Simulation summary

Task: estimate the HSE result for monoclinic RhSi₁₅C₁₆ [Cm, no. 8].
Answer: computed band gap 0.96 eV

Q: What does r²SCAN give for cubic La₂O₃?
A: The net moment is 0.00 μB per atom.

Task: estimate the r²SCAN result for Zr6Ni7Al16 [Fm-3m].
Answer: bulk modulus 142 GPa

Q: What does r²SCAN give for orthorhombic NiTbSi₂ [Cmcm, no. 63]?
A: The elongation of the equilibrium shape is 1.14, the flatness of the equilibrium shape is 1.004, the share of the equilibrium shape on its main form of face is 47 %, the mean surface energy of the equilibrium shape is 1.54 J/m², the formation energy of a 5 nm particle is -0.694 eV per atom and the sphericity of the equilibrium shape is 0.95.

Q: What does r²SCAN give for Rb2Cu2ThSe4 [C2/m]?
A: The volume is 27.3 Å³ per atom.

Task: estimate the r²SCAN result for a (0001)-oriented rhombohedral SnCaSe₂ surface [R3̄m, no. 166].
Answer: ionization potential 4.49 eV

Task: estimate the r²SCAN+D4 result for 1T-ZrS₂ [P3̄m1, no. 164].
Answer: bulk modulus 34 GPa
As measured, ZrS2 (P-3m1) has a bulk modulus of 32.7 GPa (powder, synchrotron XRD without pressure medium).

Q: What does r²SCAN+rVV10 give for orthorhombic BiCdNa [Pnma, no. 62]?
A: The bulk modulus is 32 GPa.

Task: estimate the r²SCAN result for orthorhombic Os₁₇Zr₅₄ [Immm, no. 71].
Answer: volume 20.7 Å³ per atom

Q: What does HSE06 with spin-orbit coupling where it matters, at 300 K give for monoclinic BaAs₂ [Pc, no. 7]?
A: The density-of-states mass of the holes in HSE06 is 2.41 mₑ.

Q: What does r²SCAN give for a (0001)-oriented hexagonal Ga₃Mo₃Nb₂ surface [P6₃/mcm, no. 193]?
A: The work function is 3.78 eV.

Q: What does r²SCAN give for tetragonal ordered BeTe₀.₆Se₀.₄ [I4̄m2, no. 119]?
A: The net moment is 0.00 μB per atom.

Q: What does r²SCAN give for the (100) surface of MgIn2S4 [Fd-3m]?
A: The surface energy is 0.50 J/m².

Task: estimate the HSE result for orthorhombic V₂Mn₃O₈.
Answer: computed least direct gap 3.07 eV

Task: estimate the GGA-PBEsol result for a (112)-oriented tetragonal Ni₂B surface [I4/mcm, no. 140] (nonmagnetic calculation).
Answer: surface energy 2.68 J/m²

Task: estimate the G0W0 from r²SCAN result for tetragonal MgRb₂I₄ [I4/mmm, no. 139] (start: r²SCAN).
Answer: least direct gap by G0W0 from r2SCAN 5.36 eV and excess of the least direct gap over the band gap by G0W0 from r2SCAN 0.27 eV

Q: What does HSE06+D3 give for triclinic Pb₁₆O₁₅S [P1, no. 1] (nonmagnetic calculation)?
A: The density is 9.46 g/cm³.

Task: estimate the r²SCAN result for orthorhombic WZn₃N₄ [Pmn2₁, no. 31] (nonmagnetic calculation).
Answer: energy of formation -0.42 eV per atom

Q: What does r²SCAN+rVV10 give for TiTaMo [C2/m]?
A: The shear modulus is 75 GPa and the Young's modulus is 200 GPa.

Task: estimate the HSE06, as a correction to r²SCAN+rVV10 result for a (201̄)-oriented monoclinic Al₂Ca₄Si₂O₁₁ surface [C2, no. 5].
Answer: ionisation energy by HSE06 at the most stable face 6.34 eV and electron affinity by HSE06 -0.28 eV

Q: What does HSE06, as a correction to r²SCAN+rVV10 give for the (0001) surface of InGeSe [R-3m]?
A: The ionisation energy by HSE06 is 5.40 eV and the electron affinity by HSE06 is 4.65 eV.

Q: What does r²SCAN+U give for monoclinic MoZrO₄ [P2/c, no. 13] (remark: the magnetic order is undecided)?
A: The net moment is 0.33 μB per atom.

Task: estimate the an optimally tuned hybrid (PBE-based) result for triclinic Hf₃Lu₄O₁₂ [P1̄, no. 2].
Answer: tuned share of exact exchange at short range 28.5 % and spread of the Wannier function that it's tuned on 1.12 Å²

Q: What does r²SCAN give for orthorhombic In₅Pu [Cmmm, no. 65]?
A: The density is 8.88 g/cm³, the cohesive energy is 2.78 eV/atom and the states at Fermi level is 0.66 per eV per atom.